Simulation summary

When wurtzite aluminum phosphide ((0001) in-plane biaxial strain of +2%, no out-of-plane cell relaxation) is calculated with GFN1-xTB (tight binding) (remark: without LO-TO splitting), the ω<sub>max</sub>(Γ) is 344 1/cm.
When Al<sub>3</sub>B<sub>3</sub>N<sub>5</sub>P (P3m1, #156) is calculated with DFT (LDA) (remark: doubtful: it includes the strain energy of another functional's geometry), the E<sub>f</sub> is -0.51 eV per atom.
In experiments on CuSe (hexagonal CuSe, P63/mmc), the highest zone-centre phonon is 262 cm⁻¹ (powder, micro-Raman spectroscopy). When CuSe (F-43m) is calculated with PET-MAD-S 1.6 (machine-learned potential) (remark: without LO-TO splitting), the ω<sub>max</sub>(Γ) is 221 1/cm.
When Cs4RhAuC4 (P-3m1) is calculated with PET-OMat-S (machine-learned potential), the cell volume per atom is 30.3 Å3/atom.